Computed values

- C54-titanium disilicide, -1.2% biaxial strain in the (001) plane: r2SCAN a 4.719 Å, cell length b 8.127 Å, unit cell dimension c 8.553 Å, theoretical density 4.213 g cm⁻³, average distance from each atom to its closest neighbor 2.525 Å, min. Ti–1NN distance 2.545 Å; vs experiment: TiSi2 (Fddd): a = 4.8, b = 8.27, c = 8.55 Å (quoted from Rosenkranz and Frommeyer, on the paper's own axes); unstrained TiSi2 (orthorhombic, Fddd): density 3.9 g/cm³
- AlAuYLi [F-43m, cubic]: r2SCAN a 6.658 Å, theoretical density 7.197 g cm⁻³, average distance from each atom to its closest neighbor 2.883 Å
- Ga2AlP2Sb [P3m1], at 1.5 GPa: r2SCAN a 3.992 Å, unit cell dimension c 9.802 Å, theoretical density 4.297 g cm⁻³, average distance from each atom to its closest neighbor 2.392 Å, min. Ga–1NN distance 2.345 Å, distance from Ga to its farthest first-shell neighbor 2.624 Å
- HfTiSe2Te2 [P3m1], -1% biaxial strain in the (0001) plane: r²SCAN+rVV10 a 3.730 Å, unit cell dimension c 13.04 Å, theoretical density 6.761 g cm⁻³, average distance from each atom to its closest neighbor 2.673 Å, min. Te–1NN distance 2.799 Å, distance from Te to its farthest first-shell neighbor 2.865 Å
- LaFI2 [P6_3/mmc, hexagonal]: HSE06+D3 a 4.285 Å, unit cell dimension c 16.07 Å, theoretical density 5.352 g cm⁻³, average distance from each atom to its closest neighbor 2.897 Å
- SnPb3MgS5 [R3m, rhombohedral], -1.2% uniaxial strain along [0001]: r2SCAN a 4.097 Å, unit cell dimension c 50.20 Å, theoretical density 6.315 g cm⁻³, average distance from each atom to its closest neighbor 2.864 Å, min. Pb–1NN distance 2.948 Å, distance from Pb to its farthest first-shell neighbor 2.986 Å
- In3AsS3 [Cm], +1.5% uniaxial strain along [001]: HSE06 a 13.78 Å, cell length b 4.069 Å, unit cell dimension c 7.274 Å, theoretical density 4.260 g cm⁻³, average distance from each atom to its closest neighbor 2.473 Å, min. In–1NN distance 2.397 Å
- CuAu-ordered copper indium diselenide: r2SCAN a 4.126 Å, unit cell dimension c 5.777 Å, theoretical density 5.678 g cm⁻³, average distance from each atom to its closest neighbor 2.474 Å; vs experiment: CuInSe2 (chalcopyrite, I-42d): density 5.77 g/cm³
- Rb2LaBiS4 [P2/m]: r2SCAN a 7.336 Å, cell length b 4.244 Å, unit cell dimension c 8.055 Å, theoretical density 4.497 g cm⁻³, average distance from each atom to its closest neighbor 2.996 Å, β angle of the conventional unit cell 107.7 deg
- Ti3SnH [Pm-3m]: r2SCAN a 4.162 Å, theoretical density 6.067 g cm⁻³, average distance from each atom to its closest neighbor 2.253 Å
- Al2In4P3Sb3 [P3m1, trigonal], -1.6% uniaxial strain along [11-20]: r2SCAN a 4.319 Å, unit cell dimension c 21.22 Å, theoretical density 4.760 g cm⁻³, average distance from each atom to its closest neighbor 2.568 Å, min. Al–1NN distance 2.363 Å, distance from Al to its farthest first-shell neighbor 2.668 Å
- Zn2Cd3STe4 [Cm, monoclinic]: HSE06 a 14.65 Å, cell length b 4.421 Å, unit cell dimension c 10.82 Å, theoretical density 5.493 g cm⁻³, average distance from each atom to its closest neighbor 2.616 Å, β angle of the conventional unit cell 119.4 deg
- ZnNiSr2N [P4/mmm, tetragonal]: r2SCAN a 5.420 Å, unit cell dimension c 3.578 Å, theoretical density 4.949 g cm⁻³, average distance from each atom to its closest neighbor 2.449 Å, mean bond length at the Ni site for 2-fold coordination 1.789 Å
- Rb2CaCdF6 [Fm-3m]: r2SCAN a 8.863 Å, theoretical density 4.173 g cm⁻³, average distance from each atom to its closest neighbor 2.398 Å
- CsNaLiTaS4 [I-4]: r2SCAN a 7.050 Å, unit cell dimension c 8.974 Å, theoretical density 3.514 g cm⁻³, average distance from each atom to its closest neighbor 2.536 Å, min. S–1NN distance 2.280 Å, distance from S to its farthest first-shell neighbor 2.569 Å
- Au2LaSrP2 [P-3m1, trigonal], -2.4% uniaxial strain along [11-20]: r2SCAN a 4.298 Å, unit cell dimension c 8.638 Å, theoretical density 8.341 g cm⁻³, average distance from each atom to its closest neighbor 2.715 Å, min. La–1NN distance 3.189 Å, distance from La to its farthest first-shell neighbor 3.316 Å
- PtHf2S6 [P-3m1, trigonal], +2% uniaxial strain along [11-20]: HSE06+D3 a 3.587 Å, unit cell dimension c 17.22 Å, theoretical density 6.365 g cm⁻³, average distance from each atom to its closest neighbor 2.473 Å, min. S–1NN distance 2.379 Å, distance from S to its farthest first-shell neighbor 2.537 Å
- rhombohedral potassium niobium oxide: HSE06 a 5.671 Å, unit cell dimension c 6.982 Å, theoretical density 4.611 g cm⁻³, average distance from each atom to its closest neighbor 2.048 Å; vs experiment: KNbO3 (Amm2): density 4.64 g/cm³ (298 K)
- tellurium dioxide (TeO2) [Aea2, orthorhombic]: r²SCAN+D3(BJ) (remark: doubtful) a 6.046 Å, cell length b 5.676 Å, unit cell dimension c 4.991 Å
- AlGa3Zn2O8 [R-3m, rhombohedral], +3% biaxial strain in the (0001) plane: r2SCAN a 6.038 Å, unit cell dimension c 13.98 Å, theoretical density 5.586 g cm⁻³, average distance from each atom to its closest neighbor 1.962 Å, min. Zn–1NN distance 1.957 Å, distance from Zn to its farthest first-shell neighbor 2.020 Å
- SnB2TiO6 [R-3]: r2SCAN a 4.898 Å, unit cell dimension c 16.07 Å, theoretical density 4.241 g cm⁻³, average distance from each atom to its closest neighbor 1.548 Å, min. B–1NN distance 1.374 Å, distance from B to its farthest first-shell neighbor 1.374 Å
- orthorhombic tridymite (SiO2) [C2221], at 1.5 GPa: HSE06 a 4.865 Å, cell length b 8.769 Å, unit cell dimension c 8.113 Å, theoretical density 2.306 g cm⁻³, average distance from each atom to its closest neighbor 1.603 Å, min. O–1NN distance 1.598 Å; vs experiment: SiO2 (C2221): a = 5.034, b = 8.755, c = 8.212 Å (diffraction, on the paper's own axes); SiO2 (α-tridymite, C2221) at ambient pressure: density 2.26 g/cm³
- Ca2GeSiN4 [I-4, tetragonal]: r2SCAN a 5.328 Å, unit cell dimension c 7.066 Å, theoretical density 3.922 g cm⁻³, average distance from each atom to its closest neighbor 1.935 Å
- V7Cr [I4/mmm]: r2SCAN a 4.181 Å, unit cell dimension c 11.88 Å, theoretical density 6.536 g cm⁻³, average distance from each atom to its closest neighbor 2.552 Å, min. Cr–1NN distance 2.545 Å, distance from Cr to its farthest first-shell neighbor 2.545 Å
- B3As2Sb [I-4m2, tetragonal], -2% biaxial strain in the (001) plane: r2SCAN a 3.425 Å, unit cell dimension c 15.03 Å, theoretical density 5.729 g cm⁻³, average distance from each atom to its closest neighbor 2.098 Å, min. As–1NN distance 2.073 Å, distance from As to its farthest first-shell neighbor 2.086 Å
- CdHgBeSe3 [Imm2, orthorhombic]: HSE06 a 4.036 Å, cell length b 4.047 Å, unit cell dimension c 18.10 Å, theoretical density 6.277 g cm⁻³, average distance from each atom to its closest neighbor 2.473 Å
- Zn2CdMgSe2S2 [C2, monoclinic], -2.25% biaxial strain in the (001) plane: HSE06 a 12.59 Å, cell length b 5.581 Å, unit cell dimension c 5.844 Å, theoretical density 4.406 g cm⁻³, average distance from each atom to its closest neighbor 2.411 Å, min. Se–1NN distance 2.464 Å
- B2NP [P3m1, trigonal]: r2SCAN a 2.890 Å, unit cell dimension c 4.857 Å, theoretical density 3.147 g cm⁻³, average distance from each atom to its closest neighbor 1.697 Å, min. P–1NN distance 1.844 Å, distance from P to its farthest first-shell neighbor 1.973 Å
- Mn2AlGe [I4mm], +2% uniaxial strain along [110]: r2SCAN a 2.766 Å, unit cell dimension c 14.08 Å, theoretical density 6.460 g cm⁻³, average distance from each atom to its closest neighbor 2.417 Å, min. Mn–1NN distance 2.324 Å, distance from Mn to its farthest first-shell neighbor 2.905 Å
- ZrSe2I2 [C2/m, monoclinic], -1% biaxial strain in the (001) plane: r²SCAN+D3(BJ) a 7.224 Å, cell length b 12.65 Å, unit cell dimension c 7.535 Å, theoretical density 5.181 g cm⁻³, average distance from each atom to its closest neighbor 2.652 Å, min. Zr–1NN distance 2.728 Å
- Ni8MoCr [P4/m, tetragonal]: r2SCAN a 5.596 Å, unit cell dimension c 3.486 Å, theoretical density 9.395 g cm⁻³, average distance from each atom to its closest neighbor 2.462 Å
- lithium niobite (LiNbO2), +1% uniaxial strain along [11-20]: r2SCAN a 2.904 Å, unit cell dimension c 10.40 Å, theoretical density 5.724 g cm⁻³, average distance from each atom to its closest neighbor 2.107 Å, min. O–1NN distance 2.099 Å, distance from O to its farthest first-shell neighbor 2.143 Å; vs experiment: unstrained LiNbO2 (hexagonal, P63/mmc): a = 2.906, c = 10.447 Å (X-ray powder diffraction)